{"compound": "α-BBO (BBO)", "method": "r2SCAN meta-GGA", "effective hole mass parallel to the ab plane [m0]": 2.3, "m*h,∥c [m0]": 43}
{"compound": "La6InSn", "space_group": "P4/mmm", "method": "r2SCAN meta-GGA", "reflectance at a wavelength of 450 nm [%]": 58, "reflectance at a wavelength of 550 nm [%]": 62, "reflectance at a wavelength of 633 nm [%]": 65, "reflectance at a wavelength of 650 nm [%]": 65}
{"compound": "C6H8AgIN2", "space_group": "P-1, No. 2", "method": "r2SCAN+rVV10", "avg. Bader charge (Ag) [e]": 0.36, "avg. Bader charge (C) [e]": 0.22, "avg. Bader charge (N) [e]": -1.21, "avg. Bader charge (H) [e]": 0.15, "avg. Bader charge (I) [e]": -0.42}
{"compound": "MgSrTe2", "space_group": "R-3m, No. 166", "method": "r2SCAN+rVV10", "avg. Bader charge (Sr) [e]": 1.46, "avg. Bader charge (Mg) [e]": 1.65, "avg. Bader charge (Te) [e]": -1.56}
{"compound": "ClCoSe", "space_group": "P3m1, No. 156", "method": "r2SCAN+rVV10", "energy above the convex hull [meV atom⁻¹]": 73, "cohesive energy (E_coh) [eV atom⁻¹]": 3.65, "density ρ [g/cm^3]": 5.06}
{"compound": "BaNbO6SrY", "space_group": "F-43m, No. 216", "method": "r2SCAN meta-GGA", "linear pressure coefficient of Eg [meV/GPa]": 15.8, "calculated band gap volume deformation potential [eV]": -2.36, "calculated rate of change of the minimum vertical gap with the natural logarithm of volume [eV]": -2.36, "bulk modulus [GPa]": 150}
{"compound": "B2NbNi2", "space_group": "I4/mmm, No. 139", "method": "r2SCAN meta-GGA", "electric field gradient Vzz at Nb [×10²¹ V/m²]": -1.82, "EFG asymmetry parameter η at the Nb site": 0.06, "Nb NQCC (absolute value) [MHz]": 14.1, "highest zero-field quadrupole resonance frequency of the Nb nuclei [MHz]": 2.35, "electric field gradient Vzz at Ni [×10²¹ V/m²]": 1.33, "EFG asymmetry parameter η at the Ni site": 0.45}
{"compound": "Ce3K3PuSe8", "space_group": "R-3m, No. 166", "method": "r2SCAN+rVV10", "Drude plasma frequency [eV]": 0.19, "rms Fermi velocity ⟨v_F²⟩^(1/2) [×10⁵ m/s]": 0.17, "ρ0λ product [×10⁻¹⁶ Ω m²]": 271, "minimum plasma frequency [eV]": 0.03, "maximum plasma energy ħω_p [eV]": 0.23, "best-axis ρλ [×10⁻¹⁶ Ω m²]": 183}
{"compound": "magnesium aluminate (MgAl2O4)", "space_group": "R3m, No. 160", "method": "r2SCAN meta-GGA", "Al 3p electron count per atom (filled states)": 0.7, "aluminum 3p band centre (filled states only, valence band top at zero) [eV]": -3.57, "O 2p electron count per atom (filled states)": 5.3, "oxygen 2p band centre (filled states only, valence band top at zero) [eV]": -2.45}
{"compound": "Br2Cl4Cs2Ta", "space_group": "I4/mmm, No. 139", "method": "r2SCAN+rVV10", "magnetization M [μ_B/atom]": 0.11}
{"compound": "CLa2Si", "space_group": "P1, No. 1", "method": "r2SCAN meta-GGA", "E_form [eV atom⁻¹]": -0.55}
{"compound": "AuInPr", "space_group": "P-62m, No. 189", "method": "r2SCAN meta-GGA", "interband ε2 averaged over 800–2500 nm": 34}
{"compound": "Ta2WSi6", "space_group": "C222", "method": "r2SCAN meta-GGA", "average QTAIM atomic volume of Ta [Å^3]": 13.5, "average QTAIM atomic volume of W [Å^3]": 15.6, "average QTAIM atomic volume of Si [Å^3]": 14.0}
{"compound": "Gd3Al2", "space_group": "P42/mnm", "method": "r2SCAN meta-GGA", "worst-axis resistivity scaling figure of merit ρ0 × λ [×10⁻¹⁶ Ω m²]": 47.5, "charge-current spin polarization Pj [%]": 47}
{"compound": "B3N6NaRa4", "space_group": "Im-3m, No. 229", "method": "HSE06 hybrid DFT", "calculated VBM–CBM gap [eV]": 2.50}
{"compound": "BiBrMoO4", "space_group": "C2/m, No. 12", "method": "r2SCAN shifted to the HSE06 gap + SOC", "refractive index nb at 589 nm": 2.17, "real part of the refractive index for E ∥ c at 589 nm": 2.33, "refractive index along a* (λ = 589 nm)": 2.44}
{"compound": "CeFeRhSi2", "space_group": "I-4m2", "method": "r2SCAN meta-GGA", "calculated VBM–CBM gap [eV]": 0.00}
{"compound": "Co2Ga3Rh", "space_group": "P4/mmm, No. 123", "method": "r2SCAN meta-GGA", "E_form [eV atom⁻¹]": -0.36}
{"compound": "C7H6N2O3", "space_group": "P21/c", "method": "r2SCAN+rVV10", "electron mass parallel to the b-axis [m0]": 1.3, "me* at 8° from the ab-plane normal [m0]": 16}
{"compound": "trigonal yttrium oxyfluoride", "measured": "band gap 7.2 eV (powder)", "method": "r2SCAN + SOC", "bandgap (r2SCAN, SOC included) [eV]": 5.49}
{"compound": "C14H8Br2F2O2", "space_group": "P2_1/c, No. 14", "method": "HSE06 hybrid DFT", "calculated minimum direct band gap [eV]": 4.88, "calculated band gap with SOC [eV]": 4.88}
{"compound": "SrMgAu2Si", "space_group": "I-4m2", "method": "r2SCAN meta-GGA", "distance between the nearest gold and silicon atoms [Å]": 2.61, "distance between the nearest magnesium and gold atoms [Å]": 2.61, "distance between the nearest strontium and gold atoms [Å]": 3.40}
{"compound": "Cs2Np2Se6Zr", "space_group": "C2/m, No. 12", "method": "r2SCAN+rVV10", "avg. Bader charge (Cs) [e]": 0.80, "avg. Bader charge (Np) [e]": 1.79, "avg. Bader charge (Zr) [e]": 2.05, "avg. Bader charge (Se) [e]": -1.21}
{"compound": "CaGa2Ge", "space_group": "Pnma, No. 62", "method": "r2SCAN meta-GGA", "reflectance at a wavelength of 450 nm [%]": 57, "reflectance at a wavelength of 550 nm [%]": 62, "reflectance at a wavelength of 633 nm [%]": 62, "reflectance at a wavelength of 650 nm [%]": 62}